DFT results

Compound; Symmetry; Case; lab value; Theory; Remark; Calculated band gap [eV]
Pb5SeTe4; C2/m; -; -; hybrid DFT (HSE06); -; 1.2
ST12 Ge (001) surface; -; H-capped slab of thickness 7.1 Å; -; HSE06@PBE; -; 2.0
CoNi3Si4; Pm; -; -; DFT (r2SCAN); -; 0.0
BiInSb2Te6; Cm; 2D form, number of layers: 2; -; DFT-LDA; -; 0.2
SnSb2Te4; R-3m; -; -; hybrid DFT (HSE06); -; 0.3
Sc2GaN3; Cmc21; -; -; mBJ; -; 2.0
Cs2CdHgBr6; P-3m1; -; -; PBEsol+D3; -; 1.9
CGeSi6 (11-20) surface; P3m1; film thickness 5.5 Å; -; DFT (PBEsol); -; 0.0
Y2O2Se; I4/mmm; -; -; hybrid DFT (HSE06); -; 3.0
Sc3InGa2N6; P2/m; -; -; PBE0; -; 3.2
PbSn; Pmma; -; -; DFT (PBEsol); -; 0.0
HfSnS4; P2/m; -; -; hybrid DFT (HSE06); -; 0.7
ScInO3 (0001) surface; R-3; film thickness 4.7 Å; -; hybrid DFT (HSE06); -; 3.6
AuAgI2 (11-20) surface; R3m; film thickness 6.8 Å; -; DFT (PBEsol); doubtful: the cells may differ in a second way, such as a distortion that only some of them made, so their differences needn't come from the stated change; 1.7
Ga2AlSbAs2; P3m1; -; -; hybrid DFT (HSE06); -; 0.6
NbReSi4 (100) surface; C2/m; film thickness 15.8 Å; -; DFT (PBEsol); -; 0.0
H4NF; P63mc; -; -; DFT (r2SCAN); -; 6.6
Sb2Te3; R-3m; sheet, 2 layers; bulk Sb2Te3 (R-3m): band gap 0.28 eV; PBEsol+D3(BJ); -; 0.4
GeSi2N4 (010) surface; P21/m; film thickness 7.4 Å; -; PBE0@PBE; -; 3.1
Sc2O3 (100) surface; C2/m; film thickness 11.3 Å; bulk Sc2O3 (Ia-3): band gap 5.9 eV (single crystal); hybrid DFT (HSE06); -; 5.5
WSSe; R3m; 2D form, number of layers: 2; WSSe (R3m): optical gap 1.77 eV (film, 1 layer, 295 K, micro-photoluminescence peak); HSE06@PBE; -; 1.6
Cu (111) surface; Fm-3m; film thickness 4.2 Å; bulk Cu (Fm-3m): band gap 0 eV (a metal, no gap); RPBE; -; 0.0
SnO2; P63mc; 2D form, number of layers: 3; SnO2 (P42/mnm): band gap 3.7 eV (n-type); r2SCAN+D3(BJ); -; 2.7
Al2PAs; P1; -; -; hybrid DFT (HSE06); -; 2.1
YAl3N4 (010) surface; Cm; film thickness 4.9 Å; -; HSE06@PBE; -; 2.6
BN; P-6m2; 2D form, 1-layer slab; BN (P-6m2): optical gap 6.15 eV (nanostructure, 1 layer, 4 K, deep-UV reflectance contrast); hybrid DFT (HSE06); doubtful: differences from other cells or methods may come from unequal k-meshes, smearings or other settings; 5.6
W2SSe3; P2/m; 2D form, 1-layer slab; -; PBE+D3(BJ); -; 1.7
CaPbTe2 (11-20) surface; R-3m; film thickness 4.5 Å; -; PBE0@PBE; -; 3.5
HgIn2 (100) surface; I4/mmm; film thickness 6.8 Å; -; DFT (PBEsol); -; 0.0
MgCd2ZnTe4; I-4; -; -; DFT (PBEsol); -; 1.3
HfSe2; P21/c; (001) surface, 9.7 Å film; bulk HfSe2 (P-3m1): band gap 1.13 eV; DFT (PBE); -; 1.0
SnSiGe2O8; P-1; -; -; HSE06@PBE; -; 3.7